Zr2NiP2 (P63/mmc): theory against experiment

### Lattice constant a
| source | value | notes |
|---|---|---|
| r²SCAN | 3.753 Å | calculated |
| GGA-PBE | 3.775 Å | calculated |
| experiment | 3.772 Å | hexagonal Zr2NiP2 type, 300 K, powder XRD |

### Lattice constant c
| source | value | notes |
|---|---|---|
| r²SCAN | 13.16 Å | calculated |
| GGA-PBE | 13.06 Å | calculated |
| experiment | 12.886 Å | hexagonal Zr2NiP2 type, 300 K, powder XRD |